SCAN predicts that Mg4RhAu in Cmmm has a N(E) within ~0.2 eV of EF of 0.382 states/eV per atom.

optPBE-vdW predicts that Mn3FeZn2Al2 in Fmmm, orthorhombic has a mean atomic volume of 13.2 Å³ per atom.

PET-OMat-S (machine-learned potential) gives Fe2InTaO6 in R3, rhombohedral a Hill-averaged shear modulus GH of 51.48 GPa, a modulus of elasticity (Hill average) of 139.3 GPa, an elastic modulus C11 of 247.6 GPa, an elastic modulus C12 of 136.6 GPa, an elastic modulus C13 of 114.6 GPa and an elastic modulus C33 of 208.0 GPa.

GFN1-xTB (tight binding) predicts that hcp copper (remark: without LO-TO splitting) has an ω_max(Γ) of 149 cm^-1.

GGA-PBEsol gives K2PdS2 in Immm, orthorhombic a mean atomic volume of 23.6 Å³ per atom.

RPA@PBEsol gives Mn2B2Al MAB phase in Cmmm (remark: doubtful: it includes the strain energy of another functional's geometry) a formation energy from the elements of -0.42 eV atom⁻¹.

rVV10 predicts that C12H8Br2AuN4 in P-1, triclinic has a mean atomic volume of 12.6 Å³ per atom.

PET-OMAD-S+D3(BJ) (machine-learned potential) gives SbOBr (antimony oxybromide) in P4/nmm, tetragonal (biaxially strained by +4.5% in the (001) plane) (remark: doubtful: it relaxed to a cell whose proportions differ from the given one's by over 8%) a mean atomic volume of 19.0 Å³ per atom.

HSE06 gives Ta2NbReSe8 in Pmm2, orthorhombic a theoretical band-gap energy of 0.00 eV.

EAM (force field) predicts that Fe9Mo3Co2 in Amm2, orthorhombic (at 5 GPa) has a mean atomic volume of 12.0 Å³ per atom.

HSE06 predicts that Li4CoN2 in Immm, orthorhombic has a Hill-averaged shear modulus GH of 27.97 GPa, a modulus of elasticity (Hill average) of 71.17 GPa, a maximum site-projected spin moment of 2.385 μB, an isotropic Poisson ratio (VRH) of 0.272, a polycrystalline P-wave velocity of 6.446 km/s and a S-wave velocity of the polycrystalline material of 3.606 km/s.

DSH predicts that BeP2 in P21/c (+1% biaxial strain in the (010) plane, other dimensions held) has a theoretical band-gap energy of 1.85 eV.

r²SCAN gives Y2Si2O7 (yttrium disilicate) in Fd-3m, cubic a mean atomic volume of 10.1 Å³ per atom. In the lab, Y2Si2O7 (C2/m) shows a volume of 12.92 Å³/atom (280 K, diffraction).

GGA-PBEsol gives Al2GeSe in I-42d (-0.8% biaxial strain in the (001) plane) a hole effective mass mh* harmonically averaged over directions of 0.490 m_e, a total energy per atom referenced to zero strain of 0.926 meV/atom and a mean in-plane stress (negative in compression) of -0.734 GPa.

MACE-MPA-0 (machine-learned potential) gives SrPtCuGe2 in I-4m2, tetragonal a mean atomic volume of 19.7 Å³ per atom.

r²SCAN0 predicts that CsO2Cl in Cmcm, orthorhombic (biaxially strained by +1.5% in the (100) plane) has a theoretical smallest valence-to-conduction band gap at the same k-point of 5.474 eV.

HSE06+D3 gives ZrSe3 (zirconium triselenide) in P2_1/m, monoclinic a theoretical band-gap energy of 1.12 eV. In the lab, it shows an optical gap of 1.1 eV (for indirect transitions, at room temperature, from a Tauc plot of absorption, on a single crystal).

r²SCAN predicts that RbPrS2 in R-3m, rhombohedral has a mean atomic volume of 29.7 Å³ per atom. Experiment gives RbPrS2 (R-3m) a volume of 29.44 Å³/atom (293 K, diffraction).

DD-RSH-CAM gives GeS2 in I-42d (+2% biaxial strain in the (100) plane) a theoretical band-gap energy of 4.50 eV. When unstrained GeS2 (amorphous, glass) is measured, the optical gap is 3.2 eV (approximate).

PET-OMAD-S (machine-learned potential) predicts that Tl2PbBr4 in C2/m, monoclinic has a mean atomic volume of 35.0 Å³ per atom.

DD-r²SCANH predicts that C4H7BrINTe2 in Cc, monoclinic (at 3 GPa) has a theoretical band-gap energy of 2.84 eV.

GGA-PBEsol gives BaSrIrZn6 in P3m1, trigonal a ρ of 7.527 g/cm³, an average nearest-neighbor distance of 2.726 angstrom, a cell length a of 5.867 angstrom, a unit-cell parameter c of 5.991 angstrom and an average distance from the Sr site to its 18 nearest neighbors of 3.408 angstrom.

SCAN predicts that Ba3SiN3 in R-3 (remark: doubtful: it includes the strain energy of another functional's geometry) has a formation energy from the elements of -0.95 eV atom⁻¹.

GGA-PBEsol predicts that La3O in P6_322, hexagonal (remark: without LO-TO splitting) has an ω_max(Γ) of 279 cm^-1.

r²SCAN predicts that Ni2Ru3 in Immm has a N(E) within ~0.2 eV of EF of 1.311 states/eV per atom, a Hill-averaged shear modulus GH of 138.6 GPa, a modulus of elasticity (Hill average) of 357.9 GPa, an isotropic Poisson ratio (VRH) of 0.291, a polycrystalline P-wave velocity of 6.471 km/s and a S-wave velocity of the polycrystalline material of 3.512 km/s.

MS-B86bl predicts that MnNi2Li in Fm-3m, cubic has a formation energy from the elements of -0.05 eV atom⁻¹.

optB86b-vdW gives stannite Cu2ZnGeS4 in I-42m (remark: doubtful: it includes the strain energy of another functional's geometry) a formation energy from the elements of -0.54 eV atom⁻¹.

PET-OMAD-S (machine-learned potential) gives CaAl2Te4 in P-42m (remark: without LO-TO splitting) an ω_max(Γ) of 356 cm^-1.

GGA-PBEsol predicts that LiSc2RuO6 in C2/m, monoclinic has an average distance from the Sc site to its 5 nearest neighbors of 2.080 angstrom.

r²SCAN gives KGe6 in Cmcm, orthorhombic a formation energy from the elements of -0.03 eV atom⁻¹.

GGA-PBEsol gives TiAgGa in P6_3/mmc, hexagonal a mean atomic volume of 15.9 Å³ per atom.

SevenNet-l3i5 (machine-learned potential) gives CoAgRu6 in P2/m, monoclinic a B0 of 235 GPa.